According to WC, Co5Cu (space group P-62m) (+2.4% uniaxial strain along [1-100]) has a computed band gap of 0.00 eV.
Experimentally, Co (Fm-3m) has a band gap of 0 eV (A1, metallic, no gap). According to r2SCAN, cubic Co (space group Fm-3m) has a computed band gap of 0.00 eV.
When InP (P63mc) is measured, the band gap is 1.42 eV (nanostructure, 300 K, photoluminescence). According to HSE06@PBE, wurtzite InP (space group P63mc) has a computed band gap of 1.40 eV.
At the HSE06@PBE level, a two-dimensional crystal of Ga₂TeSe (uniaxially strained by +1% along a shortest lattice vector) shows a computed band gap of 1.79 eV.
At the HSE06@PBE level, monoclinic Mg₂YNbO₆ (space group Cc) shows a computed band gap of 5.50 eV.
At the vdW-DF-cx level, orthorhombic AuAgHg₂ (space group Pmm2) shows a computed band gap of 0.00 eV.
According to PBEsol, orthorhombic Ge₂N₂O (space group Cmc2₁) has a computed band gap of 2.58 eV.
Experimentally, Mo2Se3Te (alloy, P63/mmc) has an optical gap of 1.42 eV (1 layer, photoluminescence peak). At the GW (G0W0@PBE) level, trigonal Mo₂Se₃Te (space group P3m1) (remark: doubtful) shows a computed band gap of 0.94 eV.
At the r2SCAN level, orthorhombic ZrSiCSn (space group Pmm2) (at the lattice parameters of GeSiCSn) shows a computed band gap of 0.00 eV.
As measured, unstrained HfS2 (P-3m1) has a band gap of 1.7 eV. According to r2SCAN, 1T-HfS2 (space group P-3m1) (+3% biaxial strain in the (0001) plane, other dimensions held) has a computed band gap of 1.17 eV.
As measured, unstrained AlAs (cubic, F-43m) has a band gap of 2.16 eV (indirect). According to HSE06@PBE, B3 AlAs ((001) in-plane biaxial strain of +2.25%) has a computed band gap of 1.83 eV.
At the PBE level, a sheet of PbSnO2 shows a computed band gap of 2.41 eV.
At the optB88-vdW level, trigonal MoReS₃Se (space group P3m1) ((0001) in-plane biaxial strain of -1%) shows a computed band gap of 0.00 eV.
Experiment gives unstrained GeO2 (rutile, P42/mnm) a band gap of 4.68 eV. At the TASK level, rutile GeO₂ (under uniaxial strain of +1.5% in the [110] direction) shows a computed band gap of 2.49 eV.
At the LDA level, trigonal HfMoCO (space group P3m1) shows a computed band gap of 0.00 eV.
According to r2SCAN, hexagonal NaLiSe₂ (space group P6₃/mmc) has a computed band gap of 0.76 eV.